Simulation summary

[PET-OMAD-S (machine-learned potential)] La2Mg5Ca in I4/mmm, No. 139: single-crystal elastic constant C44 = 31.04 GPa, Voigt-Reuss-Hill Poisson ratio ν_VRH = 0.292, longitudinal wave velocity of the polycrystalline aggregate = 3.996 km s⁻¹, S-wave velocity of the polycrystalline material = 2.167 km s⁻¹, Debye temperature from elastic constants = 238.3 K
[mBEEF] NiCuMg2Ge2, (010)-cut slab, about 12 Å thick ({001} on the underlying tetragonal axes), with Zn for the outermost Mg: electronic density of states near the Fermi level (within about 0.2 eV) = 0.441 states/eV per atom
[HSE] TcF2Cl2 in Cmmm, No. 65, neutral Cl-on-Tc antisite defect, 30-atom cell, from the pure elements (remark: doubtful: it includes the strain energy of another functional's geometry): formation energy E_f = 6.9 eV
[r²SCAN] SiO2 in P6322, Mg substituting for Si, 8.33% Mg: computed widest band gap in the vicinity of the Fermi level = 5.560 eV, computed occupied-unoccupied gap = 0.331 eV [lab value: undoped SiO2 (hexagonal, P3121): band gap = 8.9 eV (direct)]
[HSE06+D3(BJ)] ordered Ga0.875Al0.125Te0.375Se0.625 in P3m1, No. 156: computed widest band gap in the vicinity of the Fermi level = 1.110 eV, computed occupied-unoccupied gap = 1.110 eV
[PET-OMat-S (machine-learned potential)] KCuS in Pnma: compression modulus = 17 GPa
[HSE] Zr3Ni2Ge4 in C2/m, No. 12, (010) slab, 8.0 Å film: electronic density of states near the Fermi level (within about 0.2 eV) = 0.302 states/eV per atom
[r²SCAN] NiFeZrSi2 in I-4m2, No. 119, (100) slab, 3.7 Å film: vacuum work function = 4.3 eV
[r²SCAN] ordered Mg0.375Cd0.125Hg0.5Se in C2, No. 5: CBM effective mass = 0.26 m0
[GGA-PBEsol] PtIr5Mo2 in Amm2, No. 38, W at the Mo position (site 2 of 2), 1 in 8: electronic density of states near the Fermi level (within about 0.4 eV) = 0.718 states/eV per atom
[r2SCAN+D3(BJ)] AlInSc in P-6m2, No. 187, (11-20) slab, 13.9 Å film: electronic density of states near the Fermi level (within about 0.2 eV) = 0.459 states/eV per atom
[HSE] Hf2N in Pnnm: computed E_gap = 0.0 eV
[revTPSS] YMg5 in R32, No. 155, neutral vacancy on the Y sublattice, 24-atom cell, Mg-rich (remark: doubtful: it includes the strain energy of another functional's geometry): formation energy E_f = 1.0 eV
[GGA-PBEsol] orthorhombic palladium monosilicide: Debye temperature from elastic constants = 408.2 K
[MS-PBEl] Sn2Pd5Ag3Au2 in Cm, No. 8 (remark: doubtful: it includes the strain energy of another functional's geometry): mixing energy relative to AuAg4Sn and AuPd4Sn in the Amm2 structure = -9.631 meV/atom
[mTASK] TaTiCN in R3m, No. 160: electronic density of states near the Fermi level (within about 0.4 eV) = 0.290 states/eV per atom
[r²SCAN] Ga2V3, (100)-cut slab, about 10 Å thick: vacuum work function = 4.4 eV
[GGA-PBEsol] AlCrLa3S7 in P6_3, No. 173, Se at the S position (site 1 of 3), 1 in 14: energy of substitution = 0.6 eV
[rVV10] 4H-niobium diselenide in P-6m2, No. 187, Hf at the Nb position (site 3 of 3), 1 in 12: energy of substitution = -0.5 eV
[r2SCAN+SOC] RbIF in I4/mmm, No. 139, (101) slab, 8.1 Å film: surface formation energy = 0.2 J m⁻²
[N12-SX] ordered SnS1.2Se0.8 in P3m1, No. 156: computed widest band gap in the vicinity of the Fermi level = 1.356 eV, computed occupied-unoccupied gap = 1.356 eV [lab value: SnS1.2Se0.8 (alloy, P-3m1): optical gap = 1.71 eV (300 K, piezoreflectance)]
[GAM] SrYAuSe3 in P21/m: direction-averaged hole mass mh (harmonic mean) = 0.463 m0
[LDA] thortveitite-type scandium pyrogermanate, (110) slab, 15.4 Å film: E_vac − E_CBM = 3.6 eV
[GGA-PBEsol] MoV3 in Cmcm, No. 63, (010) slab, 4.2 Å film: vacuum work function = 4.6 eV